DFT results

Formula & Space group & System & observed & Method & Remark & Cell volume per atom [Å³ per atom] \\
\hline
zirconium tantalum silicide (ZrTa3Si4) & No. 25 & - & - & DFT-PBE & - & 17 \\
hafnium zirconium titanium oxide (HfZr2TiO8) & No. 121 & - & - & SevenNet-0+D3(BJ) (machine-learned potential) & - & 11 \\
strontium niobium tungsten oxide (Sr2NbWO6) & No. 83 & at 12 GPa & - & DFT-PBEsol & - & 12 \\
palladium niobium sulfide (Pd3Nb2S8) & No. 55 & -0.75% biaxial strain in the (001) plane & - & DFT-PBE & - & 21 \\
ordered Cd0.5Zn0.5Te & No. 156 & -2% uniaxial strain along [11-20] & - & MACE-MPA-0 (machine-learned potential) & - & 33 \\
barium zirconium sulfide (BaZrS2) & No. 166 & +1.5% uniaxial strain along [1-100] & - & DFT-PBE & - & 24 \\
MoW3S5Se3 & No. 6 & - & - & GFN1-xTB (tight binding) & doubtful: it relaxed to a cell whose proportions differ from the given one's by over 8% & 18 \\
intermetallic Ag3Al & No. 225 & - & - & AM05 & - & 16 \\
intermetallic AgAuCd2Bi2 & No. 160 & - & - & PET-OMat-S (machine-learned potential) & - & 26 \\
CsCl & Pm-3m & - & volume 34.84 Å³/atom (diffraction) & DFT-PBE & - & 37 \\
intermetallic IrCuAl2 & No. 67 & - & - & DFT-PBEsol & - & 13 \\
niobium nitride & No. 186 & - & NbN (Fm-3m): volume 10.47 Å³/atom (diffraction) & DFT-PBE & - & 13 \\
LaO & R3m & - & - & MACE-MPA-0 (machine-learned potential) & - & 22 \\
rock-salt NaBr & Fm-3m & - & volume 26.65 Å³/atom (305 K, diffraction) & PBE+D3 & - & 26 \\
Mg2Cd3Zn3O8 & P3m1 & +2.4% biaxial strain in the (11-20) plane & - & SevenNet-0 (machine-learned potential) & - & 14 \\
CsCdI2Br & Fmmm & - & - & DFT (LDA) & - & 36 \\